[DFT (PBEsol)] TlGa3Al2Sb6 (P3m1): elastic constant C44 = 20.87 GPa, Poisson's ratio (Hill average) = 0.272, longitudinal speed of sound in a polycrystal = 3.897 km/s, transverse speed of sound in a polycrystal = 2.182 km/s, elastic Debye temperature = 232.6 K
[PET-OMAD-S (machine-learned potential)] Mg4ZnAl (I422): elastic constant C44 = 21.23 GPa, Poisson's ratio (Hill average) = 0.327, longitudinal speed of sound in a polycrystal = 5.164 km/s, transverse speed of sound in a polycrystal = 2.617 km/s, elastic Debye temperature = 320.6 K
[MACE-MPA-0 (machine-learned potential)] Ti3Ir2NiSi3 (P-62m): elastic constant C44 = 82.64 GPa, Poisson's ratio (Hill average) = 0.317, longitudinal speed of sound in a polycrystal = 5.539 km/s, transverse speed of sound in a polycrystal = 2.868 km/s, elastic Debye temperature = 396.7 K
[PET-OMAD-S (machine-learned potential)] AgInTe2 (R-3m): elastic constant C44 = 31.35 GPa, Poisson's ratio (Hill average) = 0.336, longitudinal speed of sound in a polycrystal = 3.293 km/s, transverse speed of sound in a polycrystal = 1.635 km/s, elastic Debye temperature = 184.2 K; vs measured: AgInTe2 (I-42d): longitudinal speed of sound 3.12 km/s (at room temperature, by ultrasonic pulse-echo, on a polycrystal), transverse speed of sound 1.5 km/s (at room temperature, by ultrasonic pulse-echo, on a polycrystal); AgInTe2 (chalcopyrite, I-42d): Debye temperature 156 K (calorimetric, 0 K value, low-temperature specific heat)
[SevenNet-l3i5 (machine-learned potential)] Pb5S3Se2 (R-3m): elastic constant C44 = 34.84 GPa, Poisson's ratio (Hill average) = 0.297, longitudinal speed of sound in a polycrystal = 3.266 km/s, transverse speed of sound in a polycrystal = 1.755 km/s, elastic Debye temperature = 191.5 K
[MACE-MPA-0 (machine-learned potential)] Ba5Bi2OSe (P4/mmm): elastic constant C44 = 14.31 GPa, Poisson's ratio (Hill average) = 0.256, longitudinal speed of sound in a polycrystal = 3.055 km/s, transverse speed of sound in a polycrystal = 1.749 km/s, elastic Debye temperature = 170.4 K
[PET-OMAD-S (machine-learned potential)] TaVSi2As2 (P4mm): elastic constant C44 = 109.2 GPa, Poisson's ratio (Hill average) = 0.223, longitudinal speed of sound in a polycrystal = 6.058 km/s, transverse speed of sound in a polycrystal = 3.617 km/s, elastic Debye temperature = 483.6 K
[PET-OMat-S (machine-learned potential)] CsKPdH2 (R3m): elastic constant C44 = 4.73 GPa, Poisson's ratio (Hill average) = 0.340, longitudinal speed of sound in a polycrystal = 2.327 km/s, transverse speed of sound in a polycrystal = 1.146 km/s, elastic Debye temperature = 123.1 K
[SevenNet-0 (machine-learned potential)] Y3Zn2Ga (P4/mmm): elastic constant C44 = 20.19 GPa, Poisson's ratio (Hill average) = 0.361, longitudinal speed of sound in a polycrystal = 3.976 km/s, transverse speed of sound in a polycrystal = 1.854 km/s, elastic Debye temperature = 218.4 K
[MACE-MPA-0 (machine-learned potential)] ZnBe4Se2Te3 (I-4m2): elastic constant C44 = 39.74 GPa, Poisson's ratio (Hill average) = 0.285, longitudinal speed of sound in a polycrystal = 4.721 km/s, transverse speed of sound in a polycrystal = 2.587 km/s, elastic Debye temperature = 307.0 K
[PET-MAD-S 1.6 (machine-learned potential)] BaLa2Ag (P4mm): elastic constant C44 = 13.50 GPa, Poisson's ratio (Hill average) = 0.283, longitudinal speed of sound in a polycrystal = 2.588 km/s, transverse speed of sound in a polycrystal = 1.424 km/s, elastic Debye temperature = 143.3 K
[PET-MAD-S 1.6 (machine-learned potential)] In3GaAl3Sb7 (R3m): elastic constant C44 = 21.15 GPa, Poisson's ratio (Hill average) = 0.282, Vickers hardness (empirical estimate) = 3.587 GPa, longitudinal speed of sound in a polycrystal = 3.941 km/s, transverse speed of sound in a polycrystal = 2.171 km/s, elastic Debye temperature = 227.6 K
[MACE-MPA-0 (machine-learned potential)] YGe2TaO8 (I-4m2): elastic constant C44 = 71.56 GPa, Poisson's ratio (Hill average) = 0.321, longitudinal speed of sound in a polycrystal = 6.849 km/s, transverse speed of sound in a polycrystal = 3.518 km/s, elastic Debye temperature = 508.1 K
[PET-OMat-S (machine-learned potential)] CaGeTe2 (R-3m): elastic constant C44 = 40.14 GPa, Poisson's ratio (Hill average) = 0.221, longitudinal speed of sound in a polycrystal = 3.998 km/s, transverse speed of sound in a polycrystal = 2.392 km/s, elastic Debye temperature = 252.7 K
[SevenNet-l3i5 (machine-learned potential)] CuRh2Pt (I-4m2): elastic constant C44 = 89.28 GPa, Poisson's ratio (Hill average) = 0.368, longitudinal speed of sound in a polycrystal = 4.582 km/s, transverse speed of sound in a polycrystal = 2.094 km/s, elastic Debye temperature = 290.3 K
[PET-OMat-S (machine-learned potential)] Cd2HgBeS4 (R3m): elastic constant C44 = 17.98 GPa, Poisson's ratio (Hill average) = 0.382, longitudinal speed of sound in a polycrystal = 3.883 km/s, transverse speed of sound in a polycrystal = 1.696 km/s, elastic Debye temperature = 199.6 K
[PET-OMat-S (machine-learned potential)] Au5InSb (P4/mmm): elastic constant C44 = 9.13 GPa, Poisson's ratio (Hill average) = 0.460, longitudinal speed of sound in a polycrystal = 2.657 km/s, transverse speed of sound in a polycrystal = 0.722 km/s, elastic Debye temperature = 88.96 K
[MACE-MPA-0 (machine-learned potential)] Be5STe4 (R3m): elastic constant C44 = 30.72 GPa, Poisson's ratio (Hill average) = 0.271, longitudinal speed of sound in a polycrystal = 4.865 km/s, transverse speed of sound in a polycrystal = 2.725 km/s, elastic Debye temperature = 324.8 K
[MACE-MPA-0 (machine-learned potential)] Zr2FeRh (P4/mmm): elastic constant C44 = 32.87 GPa, Poisson's ratio (Hill average) = 0.362, longitudinal speed of sound in a polycrystal = 4.858 km/s, transverse speed of sound in a polycrystal = 2.262 km/s, elastic Debye temperature = 295.4 K
[SevenNet-0 (machine-learned potential)] VCo3Al2 (P4/mmm): elastic constant C44 = 96.58 GPa, Poisson's ratio (Hill average) = 0.361, longitudinal speed of sound in a polycrystal = 6.412 km/s, transverse speed of sound in a polycrystal = 2.992 km/s, elastic Debye temperature = 440.6 K
[SevenNet-0 (machine-learned potential)] Sn2SiGeO8 (I-4m2): elastic constant C44 = 67.22 GPa, Poisson's ratio (Hill average) = 0.315, longitudinal speed of sound in a polycrystal = 7.159 km/s, transverse speed of sound in a polycrystal = 3.723 km/s, elastic Debye temperature = 549.4 K
[MACE-MPA-0 (machine-learned potential)] Ba2Ag (I4/mmm): elastic constant C44 = 8.54 GPa, Poisson's ratio (Hill average) = 0.246, longitudinal speed of sound in a polycrystal = 2.420 km/s, transverse speed of sound in a polycrystal = 1.404 km/s, elastic Debye temperature = 130.3 K
[SOGGA] Hg2Cd4SeTe5 (P3m1): elastic constant C44 = 11.02 GPa, Poisson's ratio (Hill average) = 0.365, longitudinal speed of sound in a polycrystal = 3.047 km/s, transverse speed of sound in a polycrystal = 1.405 km/s, elastic Debye temperature = 147.0 K
[SevenNet-l3i5 (machine-learned potential)] MgAl2HfO6 (R3): elastic constant C44 = 90.43 GPa, Poisson's ratio (Hill average) = 0.276, longitudinal speed of sound in a polycrystal = 7.207 km/s, transverse speed of sound in a polycrystal = 4.011 km/s, elastic Debye temperature = 617.9 K
[MACE-MPA-0 (machine-learned potential)] Zr2AlIn (I4/mmm): elastic constant C44 = 78.12 GPa, Poisson's ratio (Hill average) = 0.298, longitudinal speed of sound in a polycrystal = 4.948 km/s, transverse speed of sound in a polycrystal = 2.653 km/s, elastic Debye temperature = 321.1 K
[PET-OMat-S (machine-learned potential)] EuZn2GaSi (I4mm): elastic constant C44 = 51.91 GPa, Poisson's ratio (Hill average) = 0.212, longitudinal speed of sound in a polycrystal = 4.338 km/s, transverse speed of sound in a polycrystal = 2.621 km/s, elastic Debye temperature = 323.0 K
[DFT (PBEsol)] chalcopyrite MgGeAs2: elastic constant C44 = 36.26 GPa, highest zone-centre vibration of the computed cell = 288.5 cm⁻¹, Poisson's ratio (Hill average) = 0.310, longitudinal speed of sound in a polycrystal = 4.661 km/s, transverse speed of sound in a polycrystal = 2.445 km/s, elastic Debye temperature = 279.7 K
[SevenNet-l3i5 (machine-learned potential)] BAl3P3As (P3m1): elastic constant C44 = 30.38 GPa, Poisson's ratio (Hill average) = 0.389, Vickers hardness (empirical estimate) = 2.877 GPa, longitudinal speed of sound in a polycrystal = 6.126 km/s, transverse speed of sound in a polycrystal = 2.608 km/s, elastic Debye temperature = 327.5 K
[DFT (r2SCAN)] Ca2Rh (Fm-3m): elastic constant C44 = 7.68 GPa, Poisson's ratio (Hill average) = 0.335, longitudinal speed of sound in a polycrystal = 4.150 km/s, transverse speed of sound in a polycrystal = 2.068 km/s, elastic Debye temperature = 229.6 K
[PET-MAD-S 1.6 (machine-learned potential)] Nb4SnC2P (P-6m2): elastic constant C44 = 99.27 GPa, Poisson's ratio (Hill average) = 0.276, longitudinal speed of sound in a polycrystal = 5.947 km/s, transverse speed of sound in a polycrystal = 3.306 km/s, elastic Debye temperature = 446.0 K
[MACE-MPA-0 (machine-learned potential)] Ru2CuNi (P4mm): elastic constant C44 = 133.3 GPa, Poisson's ratio (Hill average) = 0.292, longitudinal speed of sound in a polycrystal = 5.702 km/s, transverse speed of sound in a polycrystal = 3.088 km/s, elastic Debye temperature = 438.4 K
[PET-OMat-S (machine-learned potential)] LuZnPO (R-3m): elastic constant C44 = 57.50 GPa, Poisson's ratio (Hill average) = 0.268, longitudinal speed of sound in a polycrystal = 4.941 km/s, transverse speed of sound in a polycrystal = 2.780 km/s, elastic Debye temperature = 366.0 K